We ran r²SCAN on Cd2Zn3S3Se2 [R3m] and found that its lowest Γ-point phonon frequency excluding acoustic modes (imaginary reported as negative) is 28.96 1/cm.
We ran GGA-PBEsol on Ag2SiS3 [Cc] (pressurized to 8 GPa) and found that its V/N is 17.4 Å^3/atom.
We ran r²SCAN on Pb2SnS2Te [P3m1] and found that its CBM effective mass is 0.15 m_0.
When the tin niobium oxide SnNb2O6 [C2/c] (under biaxial strain of -4.5% in the (001) plane) is calculated with GGA-PBEsol (remark: without LO-TO splitting), the maximum zone-center phonon frequency (no LO-TO splitting) is 903 1/cm.
When the lanthanum zinc silicide LaZnSi3 [I-4m2] is calculated with HSE06, the calculated electronic band gap is 0.00 eV.
When the zinc oxide ZnO [P3m1] (under biaxial strain of -2.4% in the (0001) plane) is calculated with r²SCAN, the elastic strain energy is 10.36 meV atom⁻¹ and the ⟨σ∥⟩ (tension positive) is -5.896 GPa.
When NaLaZrO4 [P4/nmm] is calculated with DD-PBE0, the calculated electronic band gap is 5.79 eV.
When SnPt3S8 [P-3m1] is calculated with r2SCAN+D3(BJ) (remark: without LO-TO splitting), the maximum zone-center phonon frequency (no LO-TO splitting) is 372 1/cm.
We ran r²SCAN on the tantalum oxide Ta2O5 [Cmmm] (under biaxial strain of +1.2% in the (100) plane) and found that its calculated electronic band gap is 2.68 eV. As measured, unstrained Ta2O5 (Amm2) has a band gap of 4.0 eV (powder, diffuse reflectance).
When the indium aluminum antimonide InAl2Sb3 [Pmn21] is calculated with PET-OMAD-S (machine-learned potential), the polycrystalline shear modulus in the Voigt-Reuss-Hill approximation is 24.60 GPa, the Young's modulus (Voigt–Reuss–Hill average) is 63.07 GPa, the ν (Hill average) is 0.282, the calculated Vickers hardness (empirical relation) is 3.715 GPa, the polycrystalline longitudinal sound velocity is 4.108 km/s and the transverse elastic wave velocity in the polycrystal is 2.264 km/s.
We ran vdW-DF2 on the scandium nitride ScN [P-6m2] (remark: without LO-TO splitting) and found that its maximum zone-center phonon frequency (no LO-TO splitting) is 302 1/cm. Experiment gives ScN (Fm-3m) a highest zone-centre phonon of 340.7 cm⁻¹ (film, spectroscopic ellipsometry).
We ran PET-OMAD-S (machine-learned potential) on the Sc-Ru-Ir compound Sc2RuIr [P4/mmm] and found that its B0 is 154 GPa.
When the V-Rh compound VRh [P2/m] is calculated with r2SCAN+SOC, the V/N is 13.4 Å^3/atom. Experiment gives VRh (P4/mmm) a volume of 13.58 Å³/atom (diffraction).
We ran BEEF-vdW on ordered RbGaSi0.5Ge0.5 [P-6m2] (under biaxial strain of +2% in the (0001) plane) (remark: without LO-TO splitting) and found that its maximum zone-center phonon frequency (no LO-TO splitting) is 281 1/cm.
When Sn2OFBr [Cmme] (shear strain of +5.4% between the [010] and [001] directions) is calculated with r2SCAN+D3(BJ)-ATM, the elastic strain energy is 0.695 meV atom⁻¹ and the shear component of the stress tensor is 0.722 GPa.
When Sr2V2O7 [C2/m] is calculated with r2SCAN+D3(BJ), the average electronic part of the relative permittivity is 3.302 and the directionally averaged long-wavelength refractive index is 1.817.